DFT results

Calculations on Ni3(BO3)2 (Pnnm) with HSEsol yield a formation energy of -2.00 eV per atom. As measured, GaPd (P213) has a formation enthalpy of -143.2 kJ/mol (powder, direct synthesis calorimetry). With BEEF-vdW, we obtain for GaPd (P213, #198) a formation energy of -0.61 eV per atom. As measured, As2O5 (P212121) has a formation enthalpy of -921 kJ/mol (298 K). Calculations on diarsenic pentoxide (P212121, #19) with DFT-LDA yield a formation energy of -1.40 eV per atom. As measured, MgCu2 (Fd-3m) has a formation enthalpy of -33.55 kJ/mol (298 K). Calculations on MgCu2 (Fd-3m) with OFR2 yield a formation energy of -0.12 eV per atom. In experiments on NiCr2O4 (Fd-3m), the formation enthalpy is -1375.7 kJ/mol (cubic, 298 K). Calculations on nickel(II) chromite (Fd-3m, #227) with r2SCANh yield a formation energy of -2.20 eV per atom. With revPBE, we obtain for L12 Rh3Hf a formation energy of -0.72 eV per atom. Calculations on AlTaNi2 (Fm-3m, #225) with r2SCAN-L yield a formation energy of -0.45 eV per atom. With optB88-vdW, we obtain for GaTb4SbS9 (Aea2, #41) a formation energy of -1.70 eV per atom. With B3LYP, we obtain for Fe3Y (R-3m, #166) a formation energy of -0.01 eV per atom. Measurements on NaBO2 (R-3c) find a formation enthalpy of -234 kcal/mol (polycrystal, 298 K, solution calorimetry). With SCAN, we obtain for sodium metaborate (R-3c, #167) a formation energy of -2.47 eV per atom. Experiment gives OsSi (P213) a formation enthalpy of -65.2 kJ/mol, or -0.338 eV/atom (298 K). With revTPSS, we obtain for FeSi-type osmium monosilicide (P213, #198) a formation energy of -0.45 eV per atom. Calculations on La3Si2 (P4/mbm) with DFT (PBEsol) yield a formation energy of -0.65 eV per atom. In experiments on KNO3 (Pnma), the formation enthalpy is -119.46 kcal/mol (prismatic). Calculations on alpha-nitrate of potash (Pnma, #62) with DFT (PBE) yield a formation energy of -1.01 eV per atom. Experimentally, Li3N (P6/mmm) has a formation enthalpy of -164 kJ/mol. Calculations on alpha-trilithium nitride with RPBE yield a formation energy of -0.28 eV per atom. Calculations on Ga4Mn (Im-3m, #229) with DFT (PBEsol) yield a formation energy of -0.18 eV per atom. With revPBE, we obtain for Mo3Fe2O8 (P63mc, #186) a formation energy of -1.50 eV per atom. In the lab, RuAl (Pm-3m) shows a formation enthalpy of -120 kJ/mol. With HSE06+D3, we obtain for B2 ruthenium monoaluminide a formation energy of -0.86 eV per atom. With LAK, we obtain for AuCdCsS2 (Cmme, #67) a formation energy of -0.97 eV per atom. Calculations on Nowotny–Juza CdLiP with DFT (PBE) yield a formation energy of -0.49 eV per atom. When Co3Nb (phase not stated) is measured, the formation enthalpy is -14.1 kcal/mol (298 K). Calculations on Co3Nb (P63mc, #186) with r2SCAN+D4 yield a formation energy of -0.03 eV per atom. With r2SCAN+D3, we obtain for dimorphite (tetraarsenic trisulfide) (Pnma, #62) a formation energy of -0.12 eV per atom. Experimentally, Ni3P (I-4) has a formation enthalpy of -220 kJ/mol. Calculations on nickelphosphide (trinickel phosphide) with r2SCANh yield a formation energy of -0.45 eV per atom. Experiment gives GdPt2 (Fd-3m) a formation enthalpy of -299.9 kJ/mol (powder, direct synthesis calorimetry). Calculations on GdPt2 (Fd-3m) with B3LYP yield a formation energy of -1.23 eV per atom. With r2SCAN meta-GGA, we obtain for chalcopyrite copper thiogallate (I-42d, #122) a formation energy of -0.71 eV per atom. Experiment gives PbSe (Fm-3m) a formation enthalpy of -102.9 kJ/mol (298 K). Calculations on rock salt lead monoselenide with revTPSS yield a formation energy of -0.56 eV per atom. Calculations on kesterite CZGeS (I-4, #82) with optB88-vdW yield a formation energy of -0.52 eV per atom. With LAK, we obtain for L12 LaPd3 (Pm-3m) a formation energy of -0.77 eV per atom. Experiment gives FeCO3 (R-3c) a formation enthalpy of -740.6 kJ/mol (298 K). Calculations on calcite-type iron(II) carbonate with r2SCANh yield a formation energy of -1.56 eV per atom. Calculations on Ag3Ba4Ge20 (Pm-3n, #223) with BEEF-vdW yield a formation energy of -0.25 eV per atom. Experimentally, NbBr5 (monoclinic) has a formation enthalpy of -556 kJ/mol (298 K). With BLYP, we obtain for niobium(V) bromide (P-1, #2) (remark: it relaxed far from the starting structure) a formation energy of -0.98 eV per atom. In experiments on NbO2 (I41/a), the formation enthalpy is -799 kJ/mol, or -2.76 eV/atom (298 K). With PBE+D3, we obtain for α-NbO2 (I41/a) a formation energy of -2.54 eV per atom. In the lab, SeO2 (P42/mbc) shows a formation enthalpy of -230 kJ/mol (298 K). With r2SCAN+D4, we obtain for selenious anhydride (P42/mbc, #135) a formation energy of -0.74 eV per atom.